[rev-vdW-DF2] strontium zirconium antimonide (SrZrSb2) (R-3m, #166), at the lattice parameters of SrZrBi2: N(E) within ~0.2 eV of E_F = 0.248 states/eV per atom, average v_F = 5.527 10⁵ m/s
[PBEsol] Mg (Fm-3m, #225): c44 = 25.41 GPa, Poisson's ratio (Hill) = 0.315, polycrystalline longitudinal sound velocity = 5.698 km s⁻¹, isotropic aggregate V_S = 2.960 km s⁻¹, Θ_D (elastic) = 349.0 K [experiment: Mg (P63/mmc): longitudinal speed of sound = 5.78 km/s (polycrystal, 293 K), transverse speed of sound = 3050 m/s, or 3.05 km/s (mean value), Debye temperature = 406 K; Mg (hcp, P63/mmc): Poisson's ratio = 0.28 (298 K)]
[SevenNet-0 (machine-learned potential)] RuPdSn8 intermetallic (I-4c2, #120) (remark: without LO-TO splitting): highest-frequency Γ mode without LO–TO splitting = 152 1/cm
[LDA] tantalum vanadium sulfide (TaVS5) (Pm, #6): mean atomic volume = 19.4 Å³ per atom
[PBE+U] CoMnSbO6 (P42nm): net magnetic moment μ = 0.78 μB/atom
[PBE] Ge3Si3N8 (P-6, #174), -0.75% isotropic strain within the (0001) plane (remark: doubtful): direction-averaged hole mass m_h (harmonic mean) = 1.482 m₀
[r2SCAN] cadmium tin oxide (CdSn2O3) (C2/m, #12), +1.2% strain applied along the [010] axis: lattice parameter a = 9.922 Å, unit-cell parameter b = 5.554 Å, unit cell dimension c = 8.483 Å, theoretical density = 6.170 g/cc, mean nearest-neighbour distance = 2.164 Å, minimum first-shell coordination distance d_min of Sn = 2.127 Å
[PET-OMat-S (machine-learned potential)] cesium aluminum oxide (CsAlO2) (Fd-3m, #227): G_VRH = 45.93 GPa, VRH-averaged elastic modulus E = 117.1 GPa, c11 = 116.6 GPa, c12 = 71.61 GPa, c44 = 73.75 GPa, Poisson's ratio (Hill) = 0.275
[PET-MAD-S 1.6 (machine-learned potential)] NaScAl4 (Pm): mean atomic volume = 19.4 Å³ per atom
[EAM (force field)] L10 NiCu, -1.6% isotropic strain within the (001) plane: strain energy per atom = 3.664 meV per atom, average in-plane normal stress (+ tensile, − compressive) = -3.312 GPa
[r2SCAN] SnTe2 (Pa-3): theoretical density = 5.649 g/cc, mean nearest-neighbour distance = 2.920 Å, lattice parameter a = 7.604 Å, Sn-site bond length averaged over the 6 nearest neighbours = 3.207 Å
[B3LYP] titanium oxide (TiO2) (P6222, #180): calculated minimum direct energy gap = 5.307 eV [experiment: TiO2 (anatase, I41/amd): smallest direct gap = 3.5 eV]
[HSE06] 2H-WSSe, shear strain of +5.4% between the [0001] and [11-20] directions: calculated minimum direct energy gap = 2.229 eV [experiment: WSSe (alloy, P63/mmc): optical gap = 1.77 eV (1 layer, micro-photoluminescence peak)]
[PBE] CaGa2P2 (P63/mmc) (remark: without LO-TO splitting): highest-frequency Γ mode without LO–TO splitting = 315 1/cm
[PBE] iron nickel boride (FeNiB2) (I-4m2, #119), -4.5% isotropic strain within the (110) plane: net magnetic moment μ = 0.22 μB/atom
[HSE06] SbInSeTe2, sheet (remark: doubtful): electron affinity = 4.11 eV
[MACE-MPA-0 (machine-learned potential)] copper zinc oxide (Cu3Zn2O5) (R-3m, #166): minimum optical phonon frequency ω_min at the Γ point (imaginary modes negative) = -159.9 1/cm
[MACE-MPA-0 (machine-learned potential)] V3InO6 (R3) (remark: doubtful): mean atomic volume = 24.6 Å³ per atom
[PBE] HfFeSb3 (Pbcm): net magnetic moment μ = 0.00 μB/atom
[PET-OMat-S (machine-learned potential)] HfTaNbVO8 (Cmm2, #35) (remark: without LO-TO splitting): highest-frequency Γ mode without LO–TO splitting = 786 1/cm
[PBEsol] potassium aluminum telluride (KAlTe2) (I4/mcm, #140), +2% isotropic strain within the (001) plane: static ε_r = 10.1
[PBEsol] platinum silicide (PtSi) (P63mc, #186): theoretical density = 9.795 g/cc, mean nearest-neighbour distance = 2.321 Å, lattice parameter a = 3.553 Å, unit cell dimension c = 6.921 Å, smallest separation between any platinum atom and another atom = 2.321 Å [experiment: PtSi (orthorhombic, Pnma): density = 12.4 g/cm³ (298 K)]
[GW (G0W0@PBE)] gallium selenide (GaSe) (P-6m2, #187): calculated energy gap = 1.61 eV [experiment: band gap = 2.0 eV (300 K)]
[PET-MAD-S 1.6 (machine-learned potential)] indium gallium aluminum antimonide (InGaAlSb3) (P3m1, #156): c44 = 21.42 GPa, Poisson's ratio (Hill) = 0.277, calculated Vickers hardness (empirical relation) = 3.674 GPa, polycrystalline longitudinal sound velocity = 3.920 km s⁻¹, isotropic aggregate V_S = 2.177 km s⁻¹, Θ_D (elastic) = 229.6 K
[r2SCAN] hexagonal WC (P-6m2): N(E) within ~0.2 eV of E_F = 0.134 states/eV per atom, Drude plasma energy ħω_p averaged over directions = 3.243 eV, Drude ħω_p (ab-plane component) = 3.266 eV, Drude plasma energy ħω_p along the c axis = 3.196 eV, direction-averaged ρλ = 26.77 10⁻¹⁶ Ω m², in-plane ρ_0 × λ (⊥ c) = 25.45 10⁻¹⁶ Ω m²
[PBEsol] B2 RhAl (Pm-3m): Poisson's ratio (Hill) = 0.297, polycrystalline longitudinal sound velocity = 6.493 km s⁻¹, isotropic aggregate V_S = 3.492 km s⁻¹, Θ_D (elastic) = 491.9 K
[PET-OMat-S (machine-learned potential)] rock salt NaBr, +4.5% isotropic strain within the (001) plane (remark: without LO-TO splitting): highest-frequency Γ mode without LO–TO splitting = 148 1/cm [experiment: NaBr (Fm-3m): highest zone-centre phonon = 135 cm⁻¹ (film, far-infrared transmission)]
[BLYP] Zr2GeSiS2 (P-4m2), -1.6% biaxial strain in the (001) plane: strain energy per atom = 7.043 meV per atom, average in-plane normal stress (+ tensile, − compressive) = -3.713 GPa
[TPSS] SnSi5C6 (P3m1, #156): calculated minimum direct energy gap = 2.284 eV
[MACE-MPA-0 (machine-learned potential)] Ba3ZnP2Te (P4/mmm, #123): mean atomic volume = 37.0 Å³ per atom
[rVV10] chromium bromide (CrBr2) (C2/m, #12) (remark: not the ground state): lattice parameter a = 7.271 Å, unit-cell parameter b = 3.669 Å, unit cell dimension c = 6.127 Å, theoretical density = 4.322 g/cc, mean nearest-neighbour distance = 2.556 Å, angle between the a and c axes of the conventional cell = 95.27 deg [experiment: a = 7.099 Å (monoclinic ribbon-chain layered, distorted CdI2-type, single crystal, 100 K, single-crystal XRD, on the paper's own axes), density = 4.36 g/cm³ (monoclinic)]
[PBE] barium tin titanium selenide (Ba2SnTiSe6) (Pmm2, #25): formation enthalpy = -1.17 eV atom⁻¹